Compound	Space group	Case	Method	Volume per atom [Å³/atom]	measured
HfNbO4	P-4m2	+1.5% uniaxial strain along [100]	PET-OMat-S (machine-learned potential)	11.2	-
CdMnC2O6	R-3	-	PBE+U	11.4	-
Hg4BeTe5	Imm2	-	LDA	30.8	-
TiHfO$_4$	F$\bar{4}$3m	-0.5% biaxial strain in the (001) plane	LDA	26.2	-
Ta$_3$Si$_5$Ge$_8$	Pmm2	-	PET-MAD-S 1.6 (machine-learned potential)	22.1	-
Ga$_2$Al$_2$P$_3$As	Cm	+1% uniaxial strain along [001]	GFN1-xTB (tight binding)	22.1	-
Ga$_4$N$_3$F$_3$	C2	-	PBE	11.2	-
NiS	Fm$\bar{3}$m	-1% biaxial strain in the (001) plane	BLYP	14.1	unstrained NiS (R3m): volume = 14.02 Å³/atom (diffraction)
HfZr$_2$NbN$_4$	Cmmm	+0.75% biaxial strain in the (001) plane	PBEsol	11.5	-
cubic AlAs	-	+3% uniaxial strain along [001]	GFN1-xTB (tight binding)	21.9	unstrained AlAs (F-43m): volume = 22.67 Å³/atom (diffraction)
MnPtAgGe	F$\bar{4}$3m	-	PET-OMat-S (machine-learned potential)	16.1	-
AlB$_5$N$_6$	P$\bar{6}$m2	at 1 GPa	LDA	9.3	-
BiScN2	C2/m	-	PBEsol	13.9	-
RbTlPtI$_6$	F$\bar{4}$3m	-	PBEsol	36.9	-
CoAgGa	P3m1	spins alternating (10-10) planes	vdW-DF-cx	14.3	-
calcite-type FeCO$_3$	-	+1.6% biaxial strain in the (0001) plane	SevenNet-l3i5 (machine-learned potential)	10.3	unstrained FeCO3 (R-3c): volume = 9.75 Å³/atom (diffraction)